Simulation summary

Calculations on Sc2AsS (R-3m) with DFT (r2SCAN) yield a lattice parameter a of 3.785 Å, a unit-cell edge length c of 18.50 Å, a density of 4.273 g/cm³, a mean nearest-neighbour (NN) spacing of 2.672 Å and a smallest interatomic separation of 2.669 Å.
With r2SCAN+D3(BJ), we obtain for Sb replacing Se (SbSe) (site 3 of 7) in SSe₇Sn₃Ti (Pm, no. 6) (1 of 14 replaced) a lattice parameter a of 6.633 Å, a lattice parameter b of 3.808 Å, a unit-cell edge length c of 12.20 Å and an atomic volume change ΔΩ/Ω0 of 2.767 %.
Calculations on Au substituting for Cu (site 4 of 4) in RhPt4Cu7 (P-3m1) (14.3% Au) with DFT (r2SCAN) yield a lattice parameter a of 2.718 Å, a unit-cell edge length c of 25.68 Å, a mean distance between the dopant and its 12 nearest neighbours of 2.809 Å and an atomic volume change ΔΩ/Ω0 of 3.710 %.
With DFT (r2SCAN), we obtain for Mn replacing W (MnW) in Al₃Co₃TiW (P4̄m2, no. 115) (1 of 4 replaced) a lattice parameter a of 3.736 Å, a unit-cell edge length c of 7.715 Å, a mean distance between the dopant and its 12 nearest neighbours of 2.633 Å and an atomic volume change ΔΩ/Ω0 of -0.909 %.
Calculations on Rh replacing Pd (RhPd) (4-fold site) in dipalladium silicide (P31m, no. 157) (1 of 18 replaced) with DFT (r2SCAN) yield a lattice parameter a of 6.433 Å, a unit-cell edge length c of 3.538 Å, a mean distance between the dopant and its 4 nearest neighbours of 2.361 Å and an atomic volume change ΔΩ/Ω0 of -0.178 %.
With DFT (r2SCAN), we obtain for Hf₄N₅Nb (I4/m, no. 87) a lattice parameter a of 7.128 Å, a unit-cell edge length c of 4.506 Å, a density of 12.72 g/cm³, a mean nearest-neighbour (NN) spacing of 2.221 Å and a smallest interatomic separation of 2.212 Å.
Calculations on Bi substituting for Sb in MgPd2Sb (Fm-3m) (1 in 8) with DFT (r2SCAN) yield a lattice parameter a of 6.510 Å, a mean distance between the dopant and its 8 nearest neighbours of 2.930 Å and an atomic volume change ΔΩ/Ω0 of 0.991 %.
Calculations on Nb replacing Ti (NbTi) in GaIrMgTi (F4̄3m, no. 216) (1 of 16 replaced) with DFT (r2SCAN) yield a lattice parameter a of 6.208 Å, a mean distance between the dopant and its 8 nearest neighbours of 2.710 Å and an atomic volume change ΔΩ/Ω0 of 0.280 %.
With hybrid DFT (HSE06), we obtain for Sn replacing Si (SnSi) in HfO₆Si₂ (C2/c, no. 15) (dopant: Sn, 12.5%) a lattice parameter a of 9.950 Å, a lattice parameter b of 9.207 Å, a unit-cell edge length c of 5.479 Å, a mean distance between the dopant and its 4 nearest neighbours of 1.913 Å and an atomic volume change ΔΩ/Ω0 of 3.150 %.
With DFT (r2SCAN), we obtain for Zr substituting for W (site 1 of 3) in TaNbW4Mo2 (P-4m2) (6.25% Zr) a lattice parameter a of 4.528 Å, a unit-cell edge length c of 6.402 Å, a mean distance between the dopant and its 8 nearest neighbours of 2.823 Å and an atomic volume change ΔΩ/Ω0 of 1.013 %.
With DFT (r2SCAN), we obtain for Pd₄Pt₅ (Immm, no. 71) a lattice parameter a of 2.778 Å, a lattice parameter b of 8.348 Å, a unit-cell edge length c of 11.75 Å, a density of 17.08 g/cm³, a mean nearest-neighbour (NN) spacing of 2.760 Å and a smallest interatomic separation of 2.757 Å.
Calculations on Bi replacing Pb (BiPb) in PbSe₂Sr (P4/mmm, no. 123) (1 of 8 replaced) with DFT (r2SCAN) yield a lattice parameter a of 4.399 Å, a unit-cell edge length c of 6.238 Å, a mean distance between the dopant and its 6 nearest neighbours of 3.058 Å and an atomic volume change ΔΩ/Ω0 of -0.221 %.
With DFT (r2SCAN), we obtain for Sb substituting for Si in Ca3Co4Si4 (I-42m) (1 in 12) a lattice parameter a of 7.131 Å, a unit-cell edge length c of 7.137 Å, a mean distance between the dopant and its 4 nearest neighbours of 2.482 Å and an atomic volume change ΔΩ/Ω0 of 2.037 %.
Calculations on lead cobalt tungstate (C2/m, no. 12) with DFT (r2SCAN) (remark: not the ground state) yield a lattice parameter a of 9.728 Å, a lattice parameter b of 5.632 Å and a unit-cell edge length c of 5.693 Å. In the lab, it shows b = 5.678 Å (250 K, neutron powder diffraction, on the paper's own axes).
With DFT (r2SCAN), we obtain for Os replacing Ru (OsRu) (site 2 of 3) in O₁₄Ru₃Sr₆ (P3, no. 143) (1 of 6 replaced) (remark: not the ground state) a lattice parameter a of 8.827 Å, a unit-cell edge length c of 5.307 Å, a mean distance between the dopant and its 4 nearest neighbours of 1.797 Å and an atomic volume change ΔΩ/Ω0 of 0.770 %.
With DFT (r2SCAN), we obtain for Zr replacing Hf (ZrHf) (site 3 of 3) in C₆Hf₅Ti (P4/mmm, no. 123) (1 of 20 replaced) a lattice parameter a of 3.257 Å, a unit-cell edge length c of 13.77 Å, a mean distance between the dopant and its 6 nearest neighbours of 2.309 Å and an atomic volume change ΔΩ/Ω0 of 0.203 %.
With DFT (r2SCAN), we obtain for La2TaIr3Si4 (P-4m2) a lattice parameter a of 4.177 Å and a unit-cell edge length c of 10.49 Å.
Calculations on Pt replacing Pd (PtPd) in Ir₂PdZn₄ (I4/mmm, no. 139) (1 of 4 replaced) with DFT (r2SCAN) yield a lattice parameter a of 5.949 Å, a unit-cell edge length c of 5.943 Å, a mean distance between the dopant and its 8 nearest neighbours of 2.579 Å and an atomic volume change ΔΩ/Ω0 of 0.117 %.
With hybrid DFT (HSE06), we obtain for BaBi₂S₆ (C2/m, no. 12) a lattice parameter a of 6.693 Å, a unit-cell edge length c of 6.941 Å, a density of 4.610 g/cm³, a mean nearest-neighbour (NN) spacing of 2.666 Å and an average nearest-neighbor distance around Ba (CN = 6) of 3.198 Å.
Calculations on Hf₂MoN₃ (P6̄m2, no. 187) with DFT (r2SCAN) yield a lattice parameter a of 3.044 Å and a unit-cell edge length c of 16.53 Å.
With DFT (PBEsol), we obtain for CoNi₂ (Immm, no. 71) a lattice parameter a of 2.443 Å, a lattice parameter b of 3.478 Å, a unit-cell edge length c of 7.334 Å, a density of 9.399 g/cm³, a mean nearest-neighbour (NN) spacing of 2.434 Å and a smallest interatomic separation of 2.430 Å.
With DFT (PBEsol), we obtain for Pt replacing Pd (PtPd) in Co₅Pd (P3̄m1, no. 164) (dopant: Pt, 25%) a lattice parameter a of 2.535 Å, a unit-cell edge length c of 24.32 Å, a mean distance between the dopant and its 12 nearest neighbours of 2.650 Å and an atomic volume change ΔΩ/Ω0 of 0.532 %.
With DFT (r2SCAN), we obtain for Mg3La4 (Cmmm) a lattice parameter a of 6.177 Å, a lattice parameter b of 10.69 Å and a unit-cell edge length c of 6.820 Å.
Calculations on Se replacing S (SeS) (site 1 of 8) in BeCdS₄Zn₂ (Cm, no. 8) (1 of 16 replaced) with DFT (r2SCAN) yield a lattice parameter a of 25.35 Å, a lattice parameter b of 3.798 Å, a unit-cell edge length c of 6.609 Å, a mean distance between the dopant and its 4 nearest neighbours of 2.499 Å and an atomic volume change ΔΩ/Ω0 of 0.917 %.
With hybrid DFT (HSE06), we obtain for Cl replacing Br (ClBr) in Br₆CsMnSc (P312, no. 149) (dopant: Cl, 5.56%) a lattice parameter a of 6.965 Å, a unit-cell edge length c of 8.185 Å, a mean distance between the dopant and its 2 nearest neighbours of 2.530 Å and an atomic volume change ΔΩ/Ω0 of -0.837 %.
Calculations on As replacing N (AsN) (site 1 of 3) in CHf₂N₅Zr₄ (Pmmm, no. 47) (1 of 20 replaced) with DFT (r2SCAN) yield a lattice parameter a of 3.275 Å, a lattice parameter b of 4.620 Å, a unit-cell edge length c of 9.844 Å, a mean distance between the dopant and its 6 nearest neighbours of 2.499 Å and an atomic volume change ΔΩ/Ω0 of 2.772 %.
Calculations on Mo₃N₆TiZr₂ (P312, no. 149) with DFT (r2SCAN) yield a lattice parameter a of 5.079 Å and a unit-cell edge length c of 5.726 Å.
Calculations on a substitutional Zr dopant (ZrAg) in 2H-metallic silver (1 of 36 replaced) with DFT (r2SCAN) yield a lattice parameter a of 2.913 Å, a unit-cell edge length c of 4.757 Å, a mean distance between the dopant and its 12 nearest neighbours of 2.930 Å and an atomic volume change ΔΩ/Ω0 of 0.698 %.
With DFT (PBEsol), we obtain for Co₄FeIr (Pmmm, no. 47) (remark: not the ground state) a lattice parameter a of 2.552 Å, a lattice parameter b of 3.475 Å, a unit-cell edge length c of 7.553 Å, a density of 11.99 g/cm³, a mean nearest-neighbour (NN) spacing of 2.461 Å and a smallest interatomic separation of 2.439 Å.
With DFT (r2SCAN), we obtain for BLa₂Pd₆ (R3̄m, no. 166) a lattice parameter a of 5.898 Å and a unit-cell edge length c of 15.66 Å.
With r2SCAN+D3(BJ), we obtain for HfZrSeO5 (Pm) a lattice parameter a of 4.050 Å, a lattice parameter b of 3.283 Å, a unit-cell edge length c of 7.999 Å, a density of 6.722 g/cm³, a mean nearest-neighbour (NN) spacing of 1.923 Å and an average nearest-neighbor distance around Hf (CN = 8) of 2.160 Å.
Calculations on Pt replacing Mg (PtMg) (site 1 of 2) in β-magnesium molybdate (C2/m, no. 12) (1 of 8 replaced) with hybrid DFT (HSE06) yield a lattice parameter a of 10.30 Å, a lattice parameter b of 9.404 Å, a unit-cell edge length c of 7.057 Å, a mean distance between the dopant and its 6 nearest neighbours of 2.204 Å and an atomic volume change ΔΩ/Ω0 of 1.597 %.